MgGeO3 ilmenite by MACE-MPA-0 (machine-learned potential) (remark: without LO-TO splitting) -> highest phonon wavenumber at q = 0 (without LO–TO splitting) 662 1/cm; vs measured: highest zone-centre phonon = 722 cm⁻¹ (powder, Raman and infrared spectroscopy)
SrYCo4C4 (space group F222), -1% biaxial strain in the (001) plane by DFT-PBEsol -> longest center-to-vertex distance in the C coordination polyhedron 1.967 Å, strain along the (001) plane normal 1.043 %
VNbTi2Si4 (space group Pmmm, no. 47), (001) plane strained biaxially by +1.5% by DFT-PBEsol -> electronic density of states near the Fermi level (within about 0.2 eV) 0.578 states/eV per atom, energy relative to the unstrained structure 3.379 meV/atom, mean in-plane stress σ∥ (positive = tensile) 2.572 GPa
TaLi8O6 (space group R-3, no. 148) by DFT-r2SCAN (remark: doubtful: it includes the strain energy of another functional's geometry) -> ΔEf -2.19 eV atom⁻¹
TiHfSi2 (space group Pmn2_1, no. 31), (001) plane strained biaxially by -0.75% by DFT-PBE -> electronic density of states near the Fermi level (within about 0.2 eV) 0.285 states/eV per atom, energy relative to the unstrained structure 1.925 meV/atom, mean in-plane stress σ∥ (positive = tensile) -2.427 GPa
InCu2ScO4 (space group C2/m, no. 12) by DFT-HSE06 -> calculated bandgap energy 2.54 eV
NbTi2Hf3N6 (space group Amm2, no. 38) by DFT-PBE -> average volume per atom 10.9 A^3/atom
CrAlO2Cl2 (space group Pmm2) by rev-vdW-DF2 -> unit-cell parameter a 3.160 Å, b-axis length 3.770 Å, c 7.745 Å, calculated density 3.272 g/cm³, mean nearest-neighbour distance 2.062 Å, minimum distance from Cl to its nearest neighbors 2.313 Å
Mo3WS4Se4 (space group Pm, no. 6), (001) plane strained biaxially by -1% by GFN1-xTB (tight binding) (remark: doubtful: it relaxed to a cell whose proportions differ from the given one's by over 8%) -> electron effective mass 0.90 mₑ
CuTi (space group R-3m, no. 166) by PET-OMat-S (machine-learned potential) (remark: without LO-TO splitting) -> highest phonon wavenumber at q = 0 (without LO–TO splitting) 243 1/cm
AlAgCoAs (space group Pm, no. 6), (001) plane strained biaxially by -2.25% by DFT-PBEsol -> electronic density of states near the Fermi level (within about 0.2 eV) 0.544 states/eV per atom
WTaN2 (space group Amm2, no. 38) by MACE-MPA-0 (machine-learned potential) -> ΔEf -0.66 eV atom⁻¹
Cd2SSe (space group R-3m, no. 166) by DFT-r2SCAN -> ΔEf -0.67 eV atom⁻¹
CuAg2LiSe2 (space group P-6m2, no. 187) by PBE+SOC (remark: doubtful: it includes the strain energy of another functional's geometry) -> ΔEf -0.24 eV atom⁻¹
GaBAl2N4 (space group P3m1, no. 156) by DFT-PBEsol -> calculated density 4.113 g/cm³, mean nearest-neighbour distance 1.772 Å, unit-cell parameter a 3.015 Å, c 19.54 Å, average nearest-neighbor distance at the 4-coordinate B site 1.739 Å
Hf2MoC3 (space group P6_3mc, no. 186), ε_[11-20] = +4.5%, uniaxial by DFT-PBEsol -> calculated bandgap energy 0.00 eV
AuGa3 (space group Amm2) by PET-OMAD-S (machine-learned potential) (remark: doubtful: it relaxed to a cell whose proportions differ from the given one's by over 8%) -> average volume per atom 17.7 A^3/atom
cubic TiSrO3 (space group Pm-3m, no. 221), ε_[111] = +1%, uniaxial by rev-vdW-DF2 -> average volume per atom 12.2 A^3/atom; vs measured: unstrained TiSrO3 (Pm-3m): volume = 11.85 Å³/atom (diffraction)
TiS2, sheet by DFT-PBE -> mean nearest-neighbour distance 2.429 Å, thickness t measured between outermost atomic centres 2.845 Å, unit-cell parameter a 3.410 Å, average nearest-neighbor distance at the 6-coordinate Ti site 2.429 Å
AlInO3 (space group P6_3/mmc, no. 194), ε_[0001] = -1%, uniaxial by DFT-PBEsol (remark: without LO-TO splitting) -> highest phonon wavenumber at q = 0 (without LO–TO splitting) 778 1/cm
PdPt3SiGe3 (space group Pm) by DFT-PBEsol -> average volume per atom 15.8 A^3/atom
In2CS (space group P3m1, no. 156), (0001) plane strained biaxially by +1% by DFT-PBE -> average volume per atom 21.8 A^3/atom
NbPb2ScO6 (space group Pmm2, no. 25), ε = +1.6% along [010], all other strain components zero by DFT-PBEsol (remark: doubtful) -> electron effective mass 0.80 mₑ
TlBr, sheet by PET-MAD-S 1.6 (machine-learned potential) (remark: without LO-TO splitting) -> highest phonon wavenumber at q = 0 (without LO–TO splitting) 116 1/cm
Ba3B2As4 (space group P2_12_12_1, no. 19), P = 6 GPa by DFT-PBEsol -> longest center-to-vertex distance in the B coordination polyhedron 1.883 Å, change in cell volume -15.94 %
Ge2ZnO3 (space group C2/m) by DFT-PBEsol -> ΔEf -1.20 eV atom⁻¹
TaNb2GeO8 (space group Pmm2, no. 25), P = 8 GPa by DFT-PBEsol -> unit-cell parameter a 3.459 Å, b-axis length 3.459 Å, c 9.947 Å, calculated density 7.915 g/cm³, mean nearest-neighbour distance 2.072 Å, minimum distance from Nb to its nearest neighbors 2.035 Å
Ni3PtGe2Si2 (space group Pm, no. 6), ε_[001] = +2%, uniaxial by MACE-MPA-0 (machine-learned potential) -> energy relative to the unstrained structure 1.834 meV/atom, σ (uniaxial, tension positive) 2.170 GPa
Nd2SbO2 (space group I4/mmm, no. 139), (110) plane strained biaxially by -1% by DFT-PBE (remark: doubtful) -> electronic density of states near the Fermi level (within about 0.2 eV) 1.852 states/eV per atom
SbI3 (space group P-31m, no. 162) by DFT-r2SCAN -> calculated smallest direct gap 1.962 eV; vs measured: SbI3 (R-3): band gap = 2.3 eV
Cd3Zn3C2Se2 (space group Cmm2) by PET-MAD-S 1.6 (machine-learned potential) -> average volume per atom 18.6 A^3/atom
MoW3Si8 (space group P2/m, no. 10) by optB88-vdW -> electronic density of states near the Fermi level (within about 0.4 eV) 0.130 states/eV per atom